Calculated properties

| compound | space group | system | theory | remark | result | experimental value |
|---|---|---|---|---|---|---|
| magnesium orthogermanate | Fd-3m | biaxially strained by +1.5% in the (001) plane | PBEsol | without LO-TO splitting | ω_max(Γ) 729 cm⁻¹ | unstrained Mg2GeO4 (Fd-3m): highest zone-centre phonon = 777 cm⁻¹ (powder, Raman) |
| Li2NaSb | Fm-3m | - | PBEsol | - | lowest zone-center optical phonon frequency (negative if imaginary) 141.6 cm⁻¹; mean phonon thermal conductivity κph at a temperature of 300 K 3.539 W/(m·K); mean phonon thermal conductivity κph at room temperature, excluding phonon-isotope scattering 3.626 W/(m·K) | - |
| 2H-YCuO2 | - | - | PET-OMat-S (machine-learned potential) | - | average volume per atom 15.6 Å^3/atom | - |
| zinc-blende CdSe | F-43m | - | r2SCAN | doubtful: it includes the strain energy of another functional's geometry | total energy per atom referenced to the wurtzite (B4) structure 0.14 meV atom⁻¹ | - |
| CsCl-type muriate of potash | - | - | PBE | without LO-TO splitting | ω_max(Γ) 98 cm⁻¹ | KCl (Fm-3m): highest zone-centre phonon = 145.4 cm⁻¹ |
| hcp Ag | P63/mmc | - | SCC-DFTB (tight binding) | without LO-TO splitting | ω_max(Γ) 106 cm⁻¹ | - |
| AlCuNi | I4mm | - | MACE-MPA-0 (machine-learned potential) | - | lowest zone-center optical phonon frequency (negative if imaginary) 187.3 cm⁻¹ | - |
| NbTa2CN2 | P3m1 | - | PBEsol | - | lattice parameter a 2.959 angstrom; cell length c 8.570 angstrom; crystal density 12.64 g cm⁻³; average nearest-neighbor distance 2.210 angstrom | - |
| molybdenum | Im-3m | +3% strain applied along the [111] axis | PET-MAD-S 1.6 (machine-learned potential) | - | total energy per atom referenced to zero strain 10.06 meV atom⁻¹; uniaxial stress (+ tensile, − compressive) 6.538 GPa | - |
| CaGaSiH | P3m1 | +1.5% biaxial strain in the (0001) plane | PBEsol | - | average volume per atom 16.7 Å^3/atom | unstrained CaGaSiH (P3m1): volume = 17.26 Å³/atom (diffraction) |
| rock-salt hafnium(IV) carbide | - | biaxially strained by -1% in the (110) plane | PBEsol | - | electron-phonon mass enhancement parameter λ 0.174; conduction-electron mean free path at room temperature 25.09 nm | - |
| matlockite-type BaFI | - | - | PBEsol | - | average volume per atom 27.7 Å^3/atom | volume = 28.74 Å³/atom (diffraction) |
| Al2InN3 | I-4m2 | biaxially strained by -4.5% in the (001) plane | optB88-vdW | - | total energy per atom referenced to zero strain 38.34 meV atom⁻¹; ⟨σ∥⟩ (tension positive) -11.83 GPa | - |
| hcp zinc metal | - | +2.4% strain applied along the [11-20] axis | MACE-MPA-0 (machine-learned potential) | - | total energy per atom referenced to zero strain 1.824 meV atom⁻¹; uniaxial stress (+ tensile, − compressive) 1.419 GPa | - |
| dicobalt phosphide | Fm-3m | at the lattice parameters of Ir2P | PBEsol | doubtful | DOS within ~0.2 eV of EF 0.816 states/eV per atom | - |
| LiKSe | P4/nmm | at the lattice parameters of KLiTe | LDA | - | calculated lowest direct bandgap 1.978 eV | - |